DFT results

PBEsol run on BPC2 (110) surface [No. 17], film thickness 5.7 Å finished: E_vac − E_CBM = 4.6 eV
PBE run on ordered Ga0.5Al0.5N [No. 31], substitutional arsenic impurity at the nitrogen site (next to 1 Al and 3 Ga), site fraction 1/16 (remark: doubtful: it includes the strain energy of another functional's geometry) finished: substitution energy = 3.7 eV
PBE run on CuPt-ordered Al0.5Ga0.5As (11-20) surface, film thickness 10.2 Å finished: calculated smallest direct gap = 1.052 eV
PBEsol run on Ga3AlAs2Sb2 [P3m1], neutral Sb vacancy (site 2 of 2), 32-atom cell finished: near-Fermi-level density of states (DOS, window half-width ≈ 0.4 eV) = 0.108 states/eV per atom
PBEsol run on WN (10-10) surface [No. 186], film thickness 7.6 Å (remark: doubtful: it includes the strain energy of another functional's geometry) finished: surface energy per unit area = 1.6 J m-2
GLLB-SC run on BaPbSn2F8 [No. 12], isolated sheet, 1L finished: calculated bandgap = 7.4 eV
PBEsol run on La2GaAlO6 [No. 87], substitutional zirconium impurity at the lanthanum site, site fraction 1/8 finished: M_tot per cell = 0.925 Bohr magnetons, max. atomic spin moment ms = 0.501 Bohr magnetons
r2SCAN run on ordered Na0.5Li0.5Cl (110) surface [No. 123], film thickness 5.4 Å finished: ionisation energy = 7.3 eV
PBE run on ordered Si0.5Ge0.5 (100) surface [No. 53], film thickness: 7.9 Å, termination: H finished: E_vac − E_CBM = 3.5 eV
LDA run on skippenite (Bi2Se2Te) [R-3m], sheet, 3 layers finished: calculated smallest direct gap = 0.551 eV; vs experimental value: bulk Bi2Se2Te (alloy, R-3m): band gap 0.25 eV (ARPES at 10-80 K)
LDA run on RuCo5Al6 [No. 123], substitutional iron impurity at the cobalt site (site 1 of 3), site fraction 1/10 finished: near-Fermi-level density of states (DOS, window half-width ≈ 0.4 eV) = 0.497 states/eV per atom
PBE+D3(BJ) run on tetradymite Bi2Te2S, isolated sheet, N = 2 layers finished: E_vac − E_CBM = 4.5 eV